r²SCAN+U predicts that triclinic MnSb<sub>2</sub>SiO<sub>6</sub> (space group P-1, No. 2) has a ΔE<sub>f</sub> of -2.1 eV/atom.

DFT-r2SCAN predicts that orthorhombic SrTh<sub>3</sub>Al<sub>8</sub> (space group Pmmn, No. 59) has a ΔE<sub>f</sub> of -0.4 eV/atom.

Experiment gives CaV2O6 (C2/m) a formation enthalpy of -2330 kJ/mol (298 K). DFT-r2SCAN predicts that orthorhombic CaV<sub>2</sub>O<sub>6</sub> (space group Pbcn, No. 60) has a ΔE<sub>f</sub> of -2.8 eV/atom.

r²SCAN+rVV10 gives CsTi4W6In4 (space group P4/mmm) a ΔE<sub>f</sub> of -0.1 eV/atom.

r²SCAN+rVV10 predicts that orthorhombic KPtGa<sub>4</sub>Ge<sub>2</sub> (space group Pmm2, No. 25) has a ΔE<sub>f</sub> of -0.3 eV/atom.

DFT-r2SCAN gives monoclinic Ta<sub>8</sub>N<sub>13</sub> (space group C2/m, No. 12) a ΔE<sub>f</sub> of -1.2 eV/atom.

DFT-r2SCAN gives rhombohedral Ag<sub>3</sub>Al<sub>2</sub>O<sub>4</sub> (space group R-3m, No. 166) a ΔE<sub>f</sub> of -1.9 eV/atom.

DFT-r2SCAN predicts that K2BeS2 (space group Ibam) has a ΔE<sub>f</sub> of -1.3 eV/atom.

DFT-r2SCAN gives hexagonal NiMoN<sub>2</sub> (space group P-6m2, No. 187) a ΔE<sub>f</sub> of -0.2 eV/atom.

In experiments on Y2Ti2O7 (Fd-3m), the formation enthalpy is -3.65 eV/atom (powder, 298.15 K, oxide melt solution calorimetry). r²SCAN+U predicts that pyrochlore Y<sub>2</sub>Ti<sub>2</sub>O<sub>7</sub> has a ΔE<sub>f</sub> of -3.7 eV/atom.

DFT-r2SCAN gives Zr12Sn2RuO28(PO4) (space group I-42m) a ΔE<sub>f</sub> of -3.2 eV/atom.

DFT-r2SCAN predicts that orthorhombic ZnBeS<sub>2</sub> (space group Pmc2<sub>1</sub>, No. 26) has a ΔE<sub>f</sub> of -1.1 eV/atom.

DFT-r2SCAN gives monoclinic Pt<sub>5</sub>Si<sub>4</sub> (space group P2<sub>1</sub>/m, No. 11) a ΔE<sub>f</sub> of -0.7 eV/atom.

DFT-r2SCAN predicts that monoclinic LiZn<sub>8</sub>GaSe<sub>2</sub>S<sub>8</sub> (space group P2<sub>1</sub>, No. 4) has a ΔE<sub>f</sub> of -1.0 eV/atom.

DFT-r2SCAN predicts that tetragonal Zr<sub>9</sub>Si<sub>7</sub>O<sub>32</sub> (space group I-42m, No. 121) has a ΔE<sub>f</sub> of -3.4 eV/atom.

DFT-r2SCAN predicts that tetragonal Mg<sub>3</sub>Pt<sub>5</sub>B<sub>2</sub> (space group P4/mbm, No. 127) has a ΔE<sub>f</sub> of -0.6 eV/atom.

DFT-r2SCAN predicts that monoclinic La<sub>4</sub>CuAl<sub>3</sub>O<sub>12</sub> (space group C2/c, No. 15) has a ΔE<sub>f</sub> of -3.3 eV/atom.

DFT-HSE06 gives Mg3Ru(SO4)4 (space group C2/m) a ΔE<sub>f</sub> of -1.8 eV/atom.

DFT-r2SCAN gives trigonal Sc<sub>5</sub>Ti<sub>4</sub>N<sub>7</sub> (space group P-3m1, No. 164) a ΔE<sub>f</sub> of -1.8 eV/atom.

r²SCAN+rVV10 predicts that cubic YbHg<sub>2</sub>In (space group Fm-3m, No. 225) has a ΔE<sub>f</sub> of -0.5 eV/atom.

DFT-PBEsol predicts that delafossite CuAlO<sub>2</sub> (space group R-3m, No. 166) has a ΔE<sub>f</sub> of -2.1 eV/atom.

DFT-r2SCAN gives orthorhombic LaRu<sub>2</sub>P<sub>2</sub> (space group Immm, No. 71) a ΔE<sub>f</sub> of -1.1 eV/atom.

In experiments on SbBr3 (orthorhombic), the formation enthalpy is -259.4 kJ/mol (298 K). r²SCAN+rVV10 gives rhombohedral SbBr<sub>3</sub> (space group R-3, No. 148) a ΔE<sub>f</sub> of -0.7 eV/atom.

DFT-r2SCAN gives tetragonal CsScIr<sub>5</sub>Ge<sub>2</sub> (space group P4/mmm, No. 123) a ΔE<sub>f</sub> of -0.4 eV/atom.

DFT-r2SCAN gives Bi3TiF13 (space group Cmcm) a ΔE<sub>f</sub> of -2.9 eV/atom.

r²SCAN+U predicts that triclinic CuScTi<sub>11</sub>O<sub>24</sub> (space group P-1, No. 2) has a ΔE<sub>f</sub> of -3.2 eV/atom.

DFT-r2SCAN gives hexagonal ZrRh<sub>3</sub>Ge<sub>2</sub> (space group P6<sub>3</sub>/mmc, No. 194) a ΔE<sub>f</sub> of -0.8 eV/atom.

DFT-r2SCAN gives tetragonal RbIn<sub>8</sub>As<sub>7</sub>Te<sub>2</sub> (space group P-4m2, No. 115) a ΔE<sub>f</sub> of -0.5 eV/atom.

DFT-r2SCAN predicts that monoclinic Ba<sub>4</sub>Ag<sub>2</sub>O (space group P2<sub>1</sub>/m, No. 11) has a ΔE<sub>f</sub> of -0.9 eV/atom.

r²SCANh gives monoclinic Mo<sub>3</sub>ReAsTe<sub>7</sub> (space group Pm, No. 6) a ΔE<sub>f</sub> of -0.2 eV/atom.

DFT-PBEsol gives Ta5Rh29Pt6 (space group P-6m2) a ΔE<sub>f</sub> of -0.3 eV/atom.

DFT-r2SCAN gives TiMo2Au (space group P42/mmc) a ΔE<sub>f</sub> of 0.0 eV/atom.